First-principles data

Task: estimate the rev-vdW-DF2 result for tin(II) iodide (Pnma, #62).
Answer: calculated min. direct gap 1.857 eV
Measurements on SnI2 (layered 2H-PbI2 type (1T) monolayer, P-3m1) find a band gap of 2.9 eV (monolayer, film, scanning tunnelling spectroscopy).

Task: estimate the PET-OMat-S (machine-learned potential) result for HfTi7Si7Ge (Pm, #6) (at a pressure of 3 GPa).
Answer: mean atomic volume 15 A^3/atom

Task: estimate the PBEsol result for Mg2CdZnO4 (P3m1) (-1% biaxial strain in the (11-20) plane).
Answer: strain perpendicular to the (11-20) plane 1.182 %

Q: What does AM05 give for calcium hexaboride (Pm-3m, #221) (-0.75% uniaxial strain parallel to [001])?
A: The strain energy Es is 1.199 meV atom⁻¹ and the uniaxial stress (tension positive) is -3.410 GPa.

Q: What does MACE-MPA-0 (machine-learned potential) give for CdMnGeO4 (Imma, #74)?
A: The B0 is 130 GPa.

Task: estimate the PBEsol result for Re2HgGa (P4/mmm).
Answer: calculated energy gap 0.0 eV

Task: estimate the PBEsol result for a 2D slab of NaC12 (remark: doubtful).
Answer: density of states within about 0.2 eV of the Fermi energy 0.096 states/eV per atom

Task: estimate the PET-OMat-S (machine-learned potential) result for TaNbSi2C4 (P3m1, #156) (P3m1 ordering, 30% unlike pairs).
Answer: formation enthalpy 0.1 eV/atom

Q: What does MACE-MPA-0 (machine-learned potential) give for CsAuBr2Cl (Cm) (remark: without LO-TO splitting)?
A: The top zone-centre optical mode is 304 cm⁻¹.

Task: estimate the PBEsol result for a 2D slab of HfZrSe2Te2 (uniaxial Δa/a0 = +6%, with a the shortest lattice vector).
Answer: CBM depth below vacuum 5.1 eV

Task: estimate the PBE result for a 2D slab of TaSeS.
Answer: formation enthalpy -0.9 eV/atom

Task: estimate the PET-OMAD-S (machine-learned potential) result for ordered Ga0.25Al0.75N (Pm, #6) (+2.4% uniaxial strain parallel to [100]).
Answer: mean atomic volume 11 A^3/atom

Q: What does PET-OMAD-S (machine-learned potential) give for SbGa2AlN4 (P3m1, #156)?
A: The formation enthalpy is -0.4 eV/atom.

Task: estimate the HSE06@PBE result for Ga2AlNP2 (Imm2, #44).
Answer: calculated energy gap 1.1 eV

Task: estimate the PBEsol result for TaSbO5 (Amm2, #38).
Answer: mean atomic volume 14 A^3/atom

Task: estimate the PBEsol result for ZrMoN2 (P-3m1, #164).
Answer: density of states within about 0.2 eV of the Fermi energy 0.326 states/eV per atom and average Fermi velocity 3.616 10⁵ m/s